formula  space group  system  experiment  functional  remark  result
monoclinic ZrO2  P21/c  -3.6% uniaxial strain along [010]  unstrained ZrO2 (monoclinic, P21/c): highest zone-centre phonon 757 cm⁻¹ (highest Raman-active mode, Raman spectroscopy)  DFT-PBEsol  without LO-TO splitting  top zone-centre optical mode 753 1/cm
InTe (indium monotelluride)  R3m  -  InTe (I4/mcm): band gap 0.22 eV (polycrystal, optical absorption)  HSE06+D3(BJ)  -  calculated E_g^dir 0.990 eV
MgHgTe2  I-42d  at 3 gigapascals  -  PET-OMAD-S (machine-learned potential)  without LO-TO splitting  top zone-centre optical mode 279 1/cm
ZnAlSbS  R3m  -  -  PET-OMAD-S (machine-learned potential)  -  min. optical phonon freq. at Γ (imag. as negative) 56.97 1/cm; directionally averaged lattice thermal conductivity κ_L at 300 K 6.538 W/m·K; phonon thermal conductivity κ_ph in the plane normal to c at 300 K 5.784 W/m·K; c-axis lattice thermal conductivity at 300 K 8.048 W/m·K; mean κ_lat of the monoisotopic crystal at T = 300 K 6.630 W/m·K
BaCaPtGa  R3m  -  -  DFT-PBEsol  without LO-TO splitting  top zone-centre optical mode 198 1/cm
SrZnO2  R-3m  +2% biaxial strain in the (10-10) plane  -  DFT (r2SCAN)  without LO-TO splitting  top zone-centre optical mode 745 1/cm
MoCu6Al  P4/mmm  in the unit cell of MoNi6Al  -  HISS  -  calculated band gap E_g 0.00 eV
CaLaRu2Sn2  P4mm  +1.5% (001) biaxial strain  -  DFT (r2SCAN)  -  mean atomic volume 25.0 Å³ per atom
CaAgZn2  R3m  -  -  DFT (r2SCAN)  -  lattice parameter along the a axis 4.413 Å; c-axis lattice parameter 15.10 Å; mass density 5.450 g cm⁻³; average nearest-neighbour interatomic distance 2.705 Å
tetragonal dichromium boride  -  -  -  optB88-vdW  -  density of electronic states g(E) within roughly 0.4 eV on either side of the Fermi level 0.854 states/eV per atom
ZrTaSi  I4/mmm  +4.5% shear, axes [001] and [100]  -  DFT (LDA)  -  density of electronic states g(E) within roughly 0.2 eV on either side of the Fermi level 0.487 states/eV per atom; E_strained − E_unstrained 9.609 meV per atom; tangential stress 3.932 GPa
CoIrGe2  Pmn21  +1% uniaxial strain along [010]  -  hybrid DFT (HSE06)  doubtful: it relaxed to a cell whose proportions differ from the given one's by over 8%  min. optical phonon freq. at Γ (imag. as negative) 85.25 1/cm
TaRuAs  F-43m  in the unit cell of VRuAs  -  hybrid DFT (HSE06)  -  calculated band gap E_g 1.20 eV
ZrRu2Sn  Fm-3m  under biaxial strain of +1% in the (001) plane, other dimensions fixed  -  hybrid DFT (HSE06)  doubtful  calculated band gap E_g 0.40 eV
Sr5SSe4  I4/mmm  at 2 gigapascals  -  DFT-PBEsol  without LO-TO splitting  top zone-centre optical mode 240 1/cm
wolframite-type ScNbO4  P2/c  -1% uniaxial strain along [001]  -  r2SCAN+SOC  -  E_strained − E_unstrained 0.794 meV per atom; axial stress under uniaxial loading (tensile positive) -2.174 GPa
Rb2Ag2SeTe  P-6m2  -  -  DFT-PBEsol  -  formation energy from the elements -0.62 eV/atom
AcZn2PN4  I-42m  +2.25% biaxial strain in the (100) plane, other dimensions held  -  DFT-PBEsol  -  E_strained − E_unstrained 12.66 meV per atom; mean in-plane stress σ_∥ (positive = tensile) 6.906 GPa
L12 Pt3Mg  -  -  Pt3Mg (P4/mmm): volume 14.00 Å³/atom (diffraction)  vdW-DF2  -  mean atomic volume 17.1 Å³ per atom
Fr4Au4Se3S  Imm2  at 1.5 GPa  -  DFT-PBEsol  without LO-TO splitting  top zone-centre optical mode 335 1/cm
Ac2AlInTe4  Pm  -  -  PET-OMat-S (machine-learned potential)  -  Debye temperature derived from elastic moduli 188.9 K
KNa2H3  Immm  -  -  DFT (r2SCAN)  -  formation energy from the elements -0.26 eV/atom
KLi2Ag2NBr2  R-3m  -  -  DFT (r2SCAN)  -  formation energy from the elements -0.60 eV/atom
LaOBr (lanthanum oxybromide)  P4/nmm  -  volume 21.31 Å³/atom (diffraction)  hybrid DFT (HSE06)  doubtful: it relaxed to a cell whose proportions differ from the given one's by over 8%  mean atomic volume 23.6 Å³ per atom